First-principles data

Compound & Space group & Case & expt. & Theory & Remark & Result \\
\hline
rhombohedral TiSi$_2$P$_4$ & R3m, No. 160 & start: r²SCAN & - & G0W0@r2SCAN & - & minimum direct G0W0 band gap (r2SCAN starting point) 1.10 eV; r2SCAN-based G0W0 direct–fundamental gap difference 0.50 eV \\
BiIn2O2F5 & Pnma & - & - & G0W0@r2SCAN (with r2SCAN's spin-orbit coupling added) & - & computed direct QP gap (G₀W₀+SOC) 3.98 eV; computed E$_g$,dir − E$_g$ (G0W0+SOC) 0.00 eV \\
RbNaLi6Si8O20 & P1 & - & - & r2SCAN+rVV10 & - & formation energy per atom -2.77 eV atom⁻¹ \\
monoclinic Li$_3$B$_{13}$N$_{13}$ & Pm, No. 6 & - & - & r2SCAN+rVV10 & - & atomic volume 8.9 Å³/atom \\
cubic Na$_3$Al$_2$V$_3$O$_{12}$ (sodium aluminum vanadium oxide) & Ia-3d, No. 230 & - & - & r2SCAN+U & - & modulus of elasticity in shear 65 GPa; Young's modulus 163 GPa \\
rhombohedral K$_3$Sc$_4$Te$_8$ (potassium scandium telluride) & R-3m, No. 166 & - & - & r2SCAN+rVV10 & - & atomic volume 33.2 Å³/atom \\
triclinic KPbBiTeO$_6$ & P1, No. 1 & - & - & r²SCAN & - & formation energy per atom -1.38 eV atom⁻¹ \\
tetragonal Ca$_4$LaPd$_3$ intermetallic & I4/mcm, No. 140 & H$_\text{i}$ & - & r²SCAN & - & change in the cell's net magnetic moment due to a single hydrogen interstitial 0.00 μB \\
tetragonal Sr$_2$CoVAsO$_3$ & P4/nmm, No. 129 & - & - & r²SCAN & - & formation energy per atom -2.21 eV atom⁻¹ \\
cubic ScRu$_2$Ga intermetallic & Fm-3m, No. 225 & - & - & r²SCAN & - & atomic volume 14.8 Å³/atom \\
rhombohedral Ca$_6$Ga$_2$As$_2$Se$_5$ & R-3m, No. 166 & - & - & r2SCAN+rVV10 & - & modulus of elasticity in shear 39 GPa; Young's modulus 95 GPa \\
monoclinic W$_3$Ni$_4$Pd$_4$ intermetallic & C2/m, No. 12 & (20-1)-oriented surface, spin polarisation off & - & r²SCAN & - & work function Φ 4.63 eV \\
tetragonal Sr$_2$ThSi$_4$O$_{12}$ (001) & P4/nbm, No. 125 & - & - & GGA-PBEsol & - & E$_{surf}$ 1.32 J/m² \\
Zn4GeSiO8 & F-43m & - & - & HSE & - & computed band gap 3.95 eV \\
Ti8Ta17W7 & Fm-3m & - & - & r²SCAN & - & net magnetization 0.20 Bohr magnetons per atom \\
tetragonal ZnAl$_2$GeAs$_4$ & I-42m, No. 121 & - & - & r²SCAN & - & D$_{calc}$ 4.49 g/cc; formation energy ΔE$_{cp}$ relative to the most competing phases 8 meV/atom; E$_{coh}$ per atom 3.42 eV atom⁻¹ \\
Li2Y3Au3 & P63/mcm & - & - & r²SCAN & - & atomic volume 22.2 Å³/atom \\
triclinic LiHgAl$_3$Si$_3$O$_{12}$ & P-1, No. 2 & - & - & r²SCAN & - & formation energy per atom -2.79 eV atom⁻¹ \\
orthorhombic MgTeO$_3$ & Pnma, No. 62 & - & - & GGA-PBEsol & - & atomic volume 11.9 Å³/atom \\
monoclinic CdZn$_2$Be$_2$S$_5$ (cadmium zinc beryllium sulfide) & P2$_1$, No. 4 & P$_\text{S}$ & - & the study of a defect (r2SCAN+rVV10, along one configuration coordinate) & - & room-temperature linewidth of the acceptor emission band 0.33 eV; Huang-Rhys factor of the defect 8.1 \\
orthorhombic Fe$_2$CoB (iron cobalt boride) & Pnma, No. 62 & - & - & r²SCAN & - & formation energy per atom -0.12 eV atom⁻¹ \\
orthorhombic Ti$_{12}$Mo$_4$N$_{15}$ (titanium molybdenum nitride) & Fmm2, No. 42 & - & - & r²SCAN & - & net magnetization 0.00 Bohr magnetons per atom \\
monoclinic Mn$_3$FeTa$_2$N$_6$ (manganese iron tantalum nitride) & P2$_1$, No. 4 & - & - & HSE & - & computed smallest direct gap 2.24 eV; computed E$_{gap}$ with SO coupling 2.01 eV \\
rhombohedral Be$_6$BCl$_3$F$_{12}$ & R3m, No. 160 & - & - & r²SCAN & - & computed band gap 5.52 eV \\
tetragonal Cs$_2$NaRhCl$_4$ (cesium sodium rhodium chloride) & P4/mmm, No. 123 & - & - & HSEsol & - & atomic volume 30.2 Å³/atom \\
monoclinic Ag$_2$HgI$_4$ (silver mercury iodide) & P2/m, No. 10 & - & Ag2HgI4 (I-4): volume = 36.01 Å³/atom (diffraction) & HSE06+D3 & - & atomic volume 33.9 Å³/atom \\
CaMg15Ge16AsN31 & P1 & - & - & r²SCAN & - & atomic volume 12.1 Å³/atom \\
rhombohedral Na$_7$O$_3$(OH) & R3m, No. 160 & (01-12)-oriented surface & - & r²SCAN & may be polar & E$_{surf}$ 0.66 J/m² \\
1T-VS2 & P-3m1 & scheme: MBD-FI, parts: layers & - & HSE06+MBD-FI (on r2SCAN+rVV10's structures) & - & interlayer binding energy (HSE06+MBD-FI) 18.6 meV Å⁻² \\
monoclinic GeSe$_2$ (100) & P2$_1$/c, No. 14 & - & - & r2SCAN+D4 & - & E$_{surf}$ 0.11 J/m² \\
HfV2O7 & C2 & (201) surface & - & r²SCAN & - & E$_{surf}$ 0.92 J/m² \\
NaGdI4 & P2/c & - & - & r²SCAN & - & atomic volume 42.5 Å³/atom \\